[PET-MAD-S 1.6 (machine-learned potential)] intermetallic TiW2Cu (P4mm): bulk modulus K = 184 GPa
[r2SCAN meta-GGA] calcium lanthanum platinum silicide CaLaPt2Si4 (Amm2): bulk modulus K = 115 GPa
[r2SCAN meta-GGA] VCoGe2 (P4/nmm): bulk modulus K = 156 GPa
[HSE06 hybrid DFT] intermetallic AuCu2Ag (P4/mmm): bulk modulus K = 121 GPa
[PET-OMat-S (machine-learned potential)] yttrium disulfide (P2_1/c): bulk modulus K = 77 GPa
[PET-OMat-S (machine-learned potential)] CdSnSTe (Cm): bulk modulus K = 19 GPa
[DFT (PBEsol)] intermetallic ZnRh7 (Fm-3m): bulk modulus K = 270 GPa
[r2SCAN meta-GGA] Zn4AgLi3Pd4Ba4 (R3m): bulk modulus K = 41 GPa
[PET-OMAD-S+D3(BJ) (machine-learned potential)] silver magnesium iodide Ag2MgI4 (Cmmm): bulk modulus K = 36 GPa
[DFT-LDA] K2HgSnSe4 (I-42m): bulk modulus K = 28 GPa
[DFT (PBEsol)] palladium silicide Pd3Si (Pm-3m): bulk modulus K = 209 GPa
[MACE-MPA-0 (machine-learned potential)] ordered Mo0.5W2.5Ta (Pm): bulk modulus K = 332 GPa
[rVV10] C4H6N6S3 (C2/c): bulk modulus K = 17 GPa
[DFT (PBEsol)] rock-salt rubidium chloride (Fm-3m): bulk modulus K = 17 GPa; vs experiment: bulk modulus = 16.2 GPa (304 K)
[DFT (PBEsol)] barium lead iridium germanide BaPbIrGe2 (I4mm): bulk modulus K = 84 GPa
[PET-MAD-S 1.6 (machine-learned potential)] intermetallic TiPd (P4/nmm), on the lattice of TiAg: bulk modulus K = 77 GPa
[PET-MAD-S 1.6 (machine-learned potential)] intermetallic MgScPd2 (Cmmm): bulk modulus K = 88 GPa
[DFT-LDA] ordered Ba0.5Ca0.5O (P4/mmm): bulk modulus K = 99 GPa
[PET-OMAD-S (machine-learned potential)] rock-salt InAs (Fm-3m), on the lattice of InP: bulk modulus K = 111 GPa; vs experiment: InAs (rock-salt, Fm-3m): bulk modulus = 40.6 GPa (high-pressure phase, extrapolated to zero pressure, EDXD)
[DFT (PBEsol)] Be2ZnS2Se (C222): bulk modulus K = 93 GPa
[SevenNet-0 (machine-learned potential)] yttrium scandium indium nitride YSc6InN8 (C2/m): bulk modulus K = 194 GPa
[r2SCAN meta-GGA] plutonium silicide PuSi3 (Pm-3m) (remark: not the ground state; doubtful): bulk modulus K = 98 GPa
[BEEF-vdW] α-carbon monoxide (P2_13): bulk modulus K = 5 GPa; vs experiment: CO (P63/mmc): bulk modulus = 1.338 GPa (single crystal, 67.6 K, adiabatic)
[MACE-MPA-0 (machine-learned potential)] Ir3Pt4Cu (P4/mmm): bulk modulus K = 267 GPa